Co3PdTe8 in C2/m, No. 12, uniaxially strained by +1.6% along [010] / r2SCAN / longest center-to-vertex distance in the Co coordination polyhedron 2.579 Å / avg. transverse strain ε_T -0.600 %
AgAlCu3Ni3 in R3m, No. 160 / r2SCAN / formation energy -0.02 eV/atom
YO2 in C2/m / r2SCAN / median of the energy distribution of optical transitions 9.854 eV
Co6IrPtSi4 in Pm, No. 6, biaxially strained by +1% in the (001) plane, cell otherwise fixed / PBEsol / DOS within ~0.4 eV of E_F 0.858 states/eV per atom / spin polarization around the Fermi energy -15.98 % / maximum site-projected spin moment 0.732 μB / elastic strain energy 3.758 meV per atom / mean biaxial stress (tension positive) 5.048 GPa
BiPb2Se6Ti in R-3, No. 148, biaxially strained by -3% in the (0001) plane, cell otherwise fixed / MS1 / computed band gap 0.00 eV
MnPb4Se2Te3 in I4mm, No. 107, (001) plane strained biaxially by +1.2% / r2SCAN+rVV10 (remark: not the ground state) / magnetization M 0.50 μ_B/atom
NbNi4Si4Zr2 in Imm2, No. 44 / PBEsol / DOS within ~0.4 eV of E_F 0.515 states/eV per atom
BeHg6Te7 in R3, No. 146 / HSEsol / computed band gap 0.41 eV
H3GaNF3 in Aem2, +0.75% biaxial strain in the (010) plane / PBEsol / volume 9.1 A^3/atom [measured: unstrained H3GaNF3 (Aem2): volume 9.14 Å³/atom (diffraction)]
BrO6RhSr in P312, No. 149 / HSE06 / computed smallest direct gap 2.918 eV / hole effective mass m_h* harmonically averaged over directions 3.060 m_0
ordered NaBr0.5I0.5 in P4/mmm, No. 123 / PBEsol+D3 / bulk modulus K 22 GPa
C9H14Br6N2O4 in P21, on the lattice of C9H14Cl6N2O4 / HSE06+D3(BJ) / computed band gap 4.27 eV
BaGe2O6Zn in R-3, No. 148 / DSH / computed smallest direct gap 6.847 eV
SrPdCuGe2 in I-4m2 / HSE06 / DOS within ~0.2 eV of E_F 0.361 states/eV per atom
Cu7W in Fm-3m, No. 225 / HSE12s / frequency of the lowest Γ-point optical mode (negative values denote imaginary frequencies) 43.01 1/cm
VNbCN in C2/m / r2SCAN / cell parameter a 10.17 Å / lattice parameter b 3.050 Å / c 5.283 Å / calculated density 7.002 g/cm3 / ⟨d_NN⟩ 2.070 Å / β (conventional cell) 100.4 degrees